First-principles data

* AuCu (space group I41/amd): r2SCAN phonon resistivity ρph perpendicular to c at T = 300 K 3.508 micro-ohm cm, e-ph resistivity at 300 K (I ∥ c) 2.834 micro-ohm cm, λep 0.192, electronic mean free path ℓ at 300 K 27.47 nm [experiment: AuCu (Fm-3m): resistivity 14 μΩ cm (atomically disordered)]
* V4WRu (space group P4/mmm): r2SCAN phonon resistivity ρph perpendicular to c at T = 300 K 7.521 micro-ohm cm, e-ph resistivity at 300 K (I ∥ c) 12.39 micro-ohm cm, λep 0.288, electronic mean free path ℓ at 300 K 11.68 nm
* nickel tin antimonide (Ni2SnSb) (space group No. 187), (0001) biaxial strain, ε∥ = +2.4%, ε⊥ = 0: PBEsol phonon resistivity ρph perpendicular to c at T = 300 K 6.701 micro-ohm cm, e-ph resistivity at 300 K (I ∥ c) 17.15 micro-ohm cm, λep 0.266, electronic mean free path ℓ at 300 K 12.45 nm
* scandium ruthenium phosphide (ScRu2P2) (space group No. 139): r2SCAN phonon resistivity ρph perpendicular to c at T = 300 K 28.89 micro-ohm cm, e-ph resistivity at 300 K (I ∥ c) 13.34 micro-ohm cm, λep 0.376, electronic mean free path ℓ at 300 K 7.933 nm
* intermetallic AgPt (space group No. 129), m/n superlattice, m = 2, n = 2: PBEsol phonon resistivity ρph perpendicular to c at T = 300 K 9.255 micro-ohm cm, e-ph resistivity at 300 K (I ∥ c) 15.03 micro-ohm cm, λep 0.364, electronic mean free path ℓ at 300 K 10.76 nm
* strontium magnesium silicide (SrMg2Si2) (space group No. 139), in the unit cell of BaMg2Si2: r2SCAN phonon resistivity ρph perpendicular to c at T = 300 K 65.16 micro-ohm cm, e-ph resistivity at 300 K (I ∥ c) 50.60 micro-ohm cm, λep 0.356, electronic mean free path ℓ at 300 K 8.395 nm
* intermetallic Pt3Cu (space group No. 123), in the unit cell of Au3Cu: r2SCAN phonon resistivity ρph perpendicular to c at T = 300 K 28.03 micro-ohm cm, e-ph resistivity at 300 K (I ∥ c) 33.26 micro-ohm cm, λep 0.945, electronic mean free path ℓ at 300 K 3.125 nm
* Ti3ZnN2 (space group P63/mmc): r2SCAN phonon resistivity ρph perpendicular to c at T = 300 K 48.86 micro-ohm cm, e-ph resistivity at 300 K (I ∥ c) 56.29 micro-ohm cm, λep 0.410, electronic mean free path ℓ at 300 K 5.468 nm
* intermetallic Ni2CuZn4 (space group No. 139): r2SCAN phonon resistivity ρph perpendicular to c at T = 300 K 8.468 micro-ohm cm, e-ph resistivity at 300 K (I ∥ c) 16.72 micro-ohm cm, λep 0.287, electronic mean free path ℓ at 300 K 11.50 nm
* MgYZr2C (space group P4/mmm): r2SCAN phonon resistivity ρph perpendicular to c at T = 300 K 50.58 micro-ohm cm, e-ph resistivity at 300 K (I ∥ c) 38.89 micro-ohm cm, λep 0.384, electronic mean free path ℓ at 300 K 4.615 nm
* intermetallic TiTa2Nb5 (space group No. 139), in the unit cell of TiTa2W5: r2SCAN phonon resistivity ρph perpendicular to c at T = 300 K 21.55 micro-ohm cm, e-ph resistivity at 300 K (I ∥ c) 22.19 micro-ohm cm, λep 1.225, electronic mean free path ℓ at 300 K 2.434 nm
* ScPd5P (space group P4/mmm): r2SCAN phonon resistivity ρph perpendicular to c at T = 300 K 24.16 micro-ohm cm, e-ph resistivity at 300 K (I ∥ c) 14.93 micro-ohm cm, λep 0.210, electronic mean free path ℓ at 300 K 18.10 nm
* intermetallic Rh3Al (space group No. 139), in the unit cell of Ag3Al: r2SCAN phonon resistivity ρph perpendicular to c at T = 300 K 163.7 micro-ohm cm, e-ph resistivity at 300 K (I ∥ c) 209.7 micro-ohm cm, λep 1.064, electronic mean free path ℓ at 300 K 1.735 nm
* intermetallic Ti2Ru (space group No. 139): r2SCAN phonon resistivity ρph perpendicular to c at T = 300 K 18.02 micro-ohm cm, e-ph resistivity at 300 K (I ∥ c) 52.62 micro-ohm cm, λep 0.451, electronic mean free path ℓ at 300 K 4.600 nm
* scandium titanium aluminum carbide (Sc2TiAlC) (space group No. 123): r2SCAN phonon resistivity ρph perpendicular to c at T = 300 K 32.40 micro-ohm cm, e-ph resistivity at 300 K (I ∥ c) 25.54 micro-ohm cm, λep 0.218, electronic mean free path ℓ at 300 K 7.316 nm
* ordered Ti0.25Hf0.25Zr0.5 (space group No. 123), in the unit cell of ScHfZr2: PBEsol phonon resistivity ρph perpendicular to c at T = 300 K 46.22 micro-ohm cm, e-ph resistivity at 300 K (I ∥ c) 48.96 micro-ohm cm, λep 1.517, electronic mean free path ℓ at 300 K 1.527 nm
* calcium gallium phosphide (Ca4GaP) (space group No. 123): PBEsol (remark: doubtful) phonon resistivity ρph perpendicular to c at T = 300 K 102.2 micro-ohm cm, e-ph resistivity at 300 K (I ∥ c) 109.9 micro-ohm cm, λep 0.233, electronic mean free path ℓ at 300 K 6.216 nm
* Y2InN (space group R-3m): r2SCAN phonon resistivity ρph perpendicular to c at T = 300 K 30.64 micro-ohm cm, e-ph resistivity at 300 K (I ∥ c) 72.48 micro-ohm cm, λep 0.508, electronic mean free path ℓ at 300 K 4.320 nm
* intermetallic Ni2Ga2Al (space group No. 164): PBEsol phonon resistivity ρph perpendicular to c at T = 300 K 5.892 micro-ohm cm, e-ph resistivity at 300 K (I ∥ c) 7.045 micro-ohm cm, λep 0.168, electronic mean free path ℓ at 300 K 22.15 nm
* YLaSeP (space group No. 160): r2SCAN phonon resistivity ρph perpendicular to c at T = 300 K 18.79 micro-ohm cm, e-ph resistivity at 300 K (I ∥ c) 24.36 micro-ohm cm, λep 0.272, electronic mean free path ℓ at 300 K 9.766 nm
* lanthanum aluminum germanide (space group No. 191): r2SCAN phonon resistivity ρph perpendicular to c at T = 300 K 50.72 micro-ohm cm, e-ph resistivity at 300 K (I ∥ c) 64.13 micro-ohm cm, λep 0.464, electronic mean free path ℓ at 300 K 5.850 nm [experiment: LaAlGe (body-centred tetragonal, LaPtSi type, I41md): resistivity 68 μΩ cm (single crystal, 300 K)]
* Ba2SrIn2 (space group P-3m1): PBEsol (remark: doubtful) phonon resistivity ρph perpendicular to c at T = 300 K 103.0 micro-ohm cm, e-ph resistivity at 300 K (I ∥ c) 116.3 micro-ohm cm, λep 0.346, electronic mean free path ℓ at 300 K 3.913 nm
* intermetallic TiW5 (space group No. 164): r2SCAN phonon resistivity ρph perpendicular to c at T = 300 K 5.465 micro-ohm cm, e-ph resistivity at 300 K (I ∥ c) 6.307 micro-ohm cm, λep 0.191, electronic mean free path ℓ at 300 K 19.12 nm
* tantalum niobium indium carbide (TaNbInC) (space group No. 187): r2SCAN phonon resistivity ρph perpendicular to c at T = 300 K 18.98 micro-ohm cm, e-ph resistivity at 300 K (I ∥ c) 43.91 micro-ohm cm, λep 0.394, electronic mean free path ℓ at 300 K 6.714 nm
* scandium phosphide (space group No. 194): PBEsol phonon resistivity ρph perpendicular to c at T = 300 K 16.61 micro-ohm cm, e-ph resistivity at 300 K (I ∥ c) 24.28 micro-ohm cm, λep 0.135, electronic mean free path ℓ at 300 K 21.67 nm
* hafnium indium nitride (Hf2InN) (space group No. 166): r2SCAN phonon resistivity ρph perpendicular to c at T = 300 K 22.46 micro-ohm cm, e-ph resistivity at 300 K (I ∥ c) 27.13 micro-ohm cm, λep 0.415, electronic mean free path ℓ at 300 K 7.675 nm
* intermetallic Pd5In (space group No. 187): r2SCAN phonon resistivity ρph perpendicular to c at T = 300 K 28.65 micro-ohm cm, e-ph resistivity at 300 K (I ∥ c) 62.01 micro-ohm cm, λep 0.499, electronic mean free path ℓ at 300 K 5.128 nm
* Mo (space group Im-3m), +1.6% biaxial strain in the (111) plane, other dimensions held: r2SCAN phonon resistivity ρph perpendicular to c at T = 300 K 6.152 micro-ohm cm, e-ph resistivity at 300 K (I ∥ c) 6.129 micro-ohm cm, λep 0.440, electronic mean free path ℓ at 300 K 12.27 nm [experiment: Mo (bcc, Im-3m): electron–phonon coupling constant 0.41 (by McMillan's formula, Coulomb pseudopotential taken as 0.13); unstrained Mo (Im-3m): resistivity 5.2 μΩ cm (293 K); unstrained Mo (bcc, Im-3m): resistivity 5.2 μΩ cm (273 K)]
* niobium vanadium carbide (Nb2V2C3) (space group No. 160): r2SCAN phonon resistivity ρph perpendicular to c at T = 300 K 78.35 micro-ohm cm, e-ph resistivity at 300 K (I ∥ c) 106.3 micro-ohm cm, λep 0.837, electronic mean free path ℓ at 300 K 2.454 nm
* ordered Ti1.5Zr1.5Au (space group No. 155), in the unit cell of Ti3Nb3Au2: r2SCAN phonon resistivity ρph perpendicular to c at T = 300 K 36.35 micro-ohm cm, e-ph resistivity at 300 K (I ∥ c) 36.20 micro-ohm cm, λep 0.426, electronic mean free path ℓ at 300 K 4.362 nm
* intermetallic ZrCu2Ga (space group No. 194): r2SCAN phonon resistivity ρph perpendicular to c at T = 300 K 33.51 micro-ohm cm, e-ph resistivity at 300 K (I ∥ c) 44.62 micro-ohm cm, λep 0.447, electronic mean free path ℓ at 300 K 4.942 nm
* intermetallic AlSc2Hf (space group No. 123): r2SCAN phonon resistivity ρph perpendicular to c at T = 300 K 37.42 micro-ohm cm, e-ph resistivity at 300 K (I ∥ c) 67.42 micro-ohm cm, λep 0.490, electronic mean free path ℓ at 300 K 3.409 nm